First-principles data

| compound | symmetry | system | measured | method | remark | highest Γ-point phonon frequency [cm⁻¹] |
|---|---|---|---|---|---|---|
| ZrN | P63/mmc | - | - | MACE-MPA-0 (machine-learned potential) | without LO-TO splitting | 375 |
| germanium selenide (GeSe) | - | two-dimensional (2D) nanosheet, both in-plane lattice constants changed by -2% | - | GGA-PBEsol | without LO-TO splitting | 232 |
| wurtzite tin carbide | - | ε_biax = -0.75% in the (0001) plane | - | GGA-PBE | without LO-TO splitting | 621 |
| lithium hexafluoroaurate (LiAuF6) | R-3, No. 148 | ε_biax = -0.8% in the (0001) plane | - | SevenNet-0 (machine-learned potential) | without LO-TO splitting | 572 |
| tin dioxide (SnO2) | P42/nmc, No. 137 | - | SnO2 (rutile, P42/mnm): highest zone-centre phonon 779.5 cm⁻¹ (powder, 80 K, Raman spectroscopy) | r²SCAN | without LO-TO splitting | 736 |
| strontium diazenide (SrN2) | I4/mmm, No. 139 | - | - | r²SCAN | without LO-TO splitting | 1583 |
| TiVGe2Si2 | F222, No. 22 | - | - | PET-OMat-S (machine-learned potential) | without LO-TO splitting | 410 |
| alumina (Al2O3) | R-3, No. 148 | -1% axial strain in the [0001] direction | unstrained Al2O3 (corundum, R-3c): highest zone-centre phonon 751 cm⁻¹ (ceramic, Raman backscattering) | PBE+D3(BJ) | without LO-TO splitting | 736 |